First-principles data

formula, symmetry, case, method, remark, average volume per atom [Å³/atom], experimental value
ordered Hf0.25Zr0.25Ti0.5Si, Pm, -, MACE-MPA-0 (machine-learned potential), -, 16.2, -
Li2Mn3TeO8, P63mc, -, PBE+U, -, 11.2, -
ordered Zr0.5Ti0.5SeTe, P2/m, -1.6% (001) biaxial strain, LDA, -, 24.2, -
AlBNAs, P-6m2, at 0.5 GPa, PBE+D3(BJ), -, 16.2, -
CdAs2, I4122, +1% (001) biaxial strain, CHGNet 0.3.0 (machine-learned potential), -, 26.4, -
NaBiZr2O6, Fm-3m, -, PBE, -, 14.2, -
Cu2GeSe3, Cc, -, PBEsol, -, 21.3, "volume = 21.48 Å³/atom (293 K, diffraction)"
IrCo2, P3m1, under 3 GPa, PBE, -, 12.2, -
PrP, Fm-3m, -, MACE-MPA-0 (machine-learned potential), -, 26.3, volume = 25.15 Å³/atom (diffraction)
ZrNbAu2, Amm2, -, PET-OMat-S (machine-learned potential), -, 18.8, -
NaAgClBr, R3m, -, RPBE, -, 26.5, -
LaLuO3, P3m1, -, PBE, -, 14.6, -
AlP, Pa-3, -, MACE-MPA-0 (machine-learned potential), -, 19.3, -
Ba3HfTi2O9, Amm2, +1.2% uniaxial deformation along [001], r2SCAN, -, 13.7, -
Ba3AsPO8, R3m, +3% uniaxial deformation along [0001], PBE, -, 16.0, -
3R-InSe, -, -, r²SCAN+D3(BJ), -, 29.6, -
ordered InAs0.75P0.25, P-43m, +1.5% uniaxial deformation along [001], GFN1-xTB (tight binding), -, 27.7, -
MgCuZn, Imma, -, PBEsol, -, 14.7, -
SnSi4C, P3m1, -1.6% (0001) biaxial strain, MACE-MPA-0 (machine-learned potential), doubtful: it relaxed to a cell whose proportions differ from the given one's by over 8%, 18.2, -
ZrTaCSi, P4/mmm, -, PBE, -, 15.1, -
ordered Sn0.5Si0.5S2, P-4m2, -, SevenNet-l3i5+D3(BJ) (machine-learned potential), -, 23.1, -
NaCu3O2, R-3m, -, PBE+U, -, 15.6, -
Mo2SSe3, P3m1, -, optB88-vdW, -, 20.8, -
SrGa2, P6/mmm, -, PBEsol, -, 25.0, -